Simulation summary

cubic NaWO3 | DFT (LDA) | atomic volume 11 Å³ per atom [expt.: volume 11.50 Å³/atom (diffraction)]
orthorhombic TaWO5 (space group Pmma, No. 51) | DFT-PBE | atomic volume 13 Å³ per atom
orthorhombic TaNbO4 (space group Cmmm, No. 65) | WC | N(E) within ~0.2 eV of E_F 0.502 states/eV per atom
rhombohedral Pb5C3Ge2 (space group R3m, No. 160) | DFT-PBE (remark: doubtful) | N(E) within ~0.2 eV of E_F 0.407 states/eV per atom
rhombohedral Ge2Ga2Te5 (space group R3m, No. 160), +1.5% biaxial strain in the (0001) plane | rev-vdW-DF2 (remark: doubtful: the result may have an error that comes from the set-up or the analysis) | distance from germanium to the furthest atom in its first coordination sphere 3.112 Å
monoclinic GeSi3O8 (space group C2/m, No. 12) | revTPSS | electron effective mass m* 0.41 m₀
orthorhombic As3Fe2AlO9 (space group Cmmm, No. 65) | PET-OMat-S (machine-learned potential) (remark: doubtful: it relaxed to a cell whose proportions differ from the given one's by over 8%; without LO-TO splitting) | ω_max(Γ) 895 cm-1
MoS2, sheet, +2.4% biaxial strain in its plane | DFT-PBEsol | softest optical mode frequency at q = 0 (negative if unstable) 278.8 cm-1